{"compound": "(100)-oriented Ga₂BN₂P surface", "space_group": "Imm2", "system": "8.0 Å slab", "method": "DFT-HSE06", "E_vac − E_CBM [eV]": 3.54}
{"compound": "(112̄0)-oriented BaCaS₂ surface", "space_group": "P6₃/mmc", "system": "6.2 Å slab", "method": "DFT-HSE06", "E_vac − E_CBM [eV]": 1.65}
{"compound": "(101̄0)-oriented cesium auride oxide surface", "space_group": "P6₃/mmc", "system": "13.4 Å slab", "method": "DFT-PBEsol", "E_vac − E_CBM [eV]": 1.56}
{"compound": "(001)-oriented MnSe₂O₅ surface", "space_group": "C2/c", "system": "10.2 Å slab", "method": "r²SCAN+rVV10", "E_vac − E_CBM [eV]": 2.99}
{"compound": "(010)-oriented HgZnS₂ surface", "space_group": "Pna2₁", "system": "7.9 Å slab", "method": "EV93", "E_vac − E_CBM [eV]": 3.67}
{"compound": "RhTeBr", "space_group": "P3m1", "system": "2D sheet, 3-layer-thick film", "method": "DFT-r2SCAN", "remark": "doubtful", "E_vac − E_CBM [eV]": 3.97}
{"compound": "(100)-oriented Cs₄RuO₄ surface", "space_group": "I4/m", "system": "17.0 Å slab", "method": "WC", "remark": "not the ground state", "E_vac − E_CBM [eV]": 0.44}
{"compound": "orthorhombic germanium monosulfide", "system": "2D sheet, 1L", "method": "rev-vdW-DF2", "remark": "doubtful: it relaxed to a cell whose proportions differ from the given one's by over 8%", "E_vac − E_CBM [eV]": 3.53, "measured": "GeS (Pnma): electron affinity 4.11 eV (photoemission ionisation energy minus band gap)"}
{"compound": "(100)-oriented NaLi₂AgI₄ surface", "space_group": "I4̄2m", "system": "9.9 Å slab", "method": "DFT-r2SCAN", "E_vac − E_CBM [eV]": 3.12}
{"compound": "boron monoselenide", "space_group": "R3̄m", "system": "2D sheet, 4-layer-thick film", "method": "mTASK", "E_vac − E_CBM [eV]": 1.87}
{"compound": "TiMnPtAl", "space_group": "F-43m", "system": "(110) surface, 8.5 Å film", "method": "DFT-HSE06", "E_vac − E_CBM [eV]": 4.30}
{"compound": "CdAt₂", "space_group": "P3̄m1", "system": "2D sheet, 1L", "method": "rev-vdW-DF2", "E_vac − E_CBM [eV]": 4.08}
{"compound": "(001)-oriented TiSnS₄ surface", "space_group": "P2₁/c", "system": "9.1 Å slab", "method": "HISS", "E_vac − E_CBM [eV]": 5.03}
{"compound": "(100)-oriented Cd₃Zn₂Te₅ surface", "space_group": "I4̄m2", "system": "8.9 Å slab", "method": "DFT-PBEsol", "E_vac − E_CBM [eV]": 3.70}
{"compound": "(010)-oriented Sn₂Ge₃S₂Se₃ surface", "space_group": "Cm", "system": "4.0 Å slab", "method": "WC", "E_vac − E_CBM [eV]": 3.69}
{"compound": "Hf₂Sn₃S₉Se", "space_group": "Cm", "system": "2D sheet, 1L", "method": "HSE06+D3(BJ)", "E_vac − E_CBM [eV]": 5.07}
{"compound": "(100)-oriented Rb₄OBr₂ surface", "space_group": "I4/mmm", "system": "13.5 Å slab", "method": "DFT-r2SCAN", "E_vac − E_CBM [eV]": 1.28}
{"compound": "(001)-oriented YAgSe₂ surface", "space_group": "P2₁2₁2₁", "system": "13.6 Å slab", "method": "DFT-r2SCAN", "E_vac − E_CBM [eV]": 4.48}
{"compound": "(100)-oriented AgCuHgSiS₄ surface", "space_group": "I4̄", "system": "8.3 Å slab", "method": "DFT-r2SCAN", "E_vac − E_CBM [eV]": 5.73}
{"compound": "Mo2SSe2Te", "space_group": "Cm", "system": "sheet, 1 layer", "method": "MGGAC", "remark": "doubtful", "E_vac − E_CBM [eV]": 4.32}
{"compound": "(010)-oriented Li₂Ba₂ZrS₅ surface", "space_group": "C2/m", "system": "8.0 Å slab", "method": "DFT-PBEsol", "E_vac − E_CBM [eV]": 2.87}
{"compound": "(100)-oriented BeCd₃Te₄ surface", "space_group": "I4̄2m", "system": "6.3 Å slab", "method": "HSEsol", "E_vac − E_CBM [eV]": 4.45}
{"compound": "BaCa3Se4", "space_group": "P4/mmm", "system": "(110) surface, 15.3 Å film", "method": "DFT-HSE06", "E_vac − E_CBM [eV]": 2.00}
{"compound": "(112̄0)-oriented Y₂CS surface", "space_group": "P6₃/mmc", "system": "3.7 Å slab", "method": "DFT-HSE06", "E_vac − E_CBM [eV]": 1.88}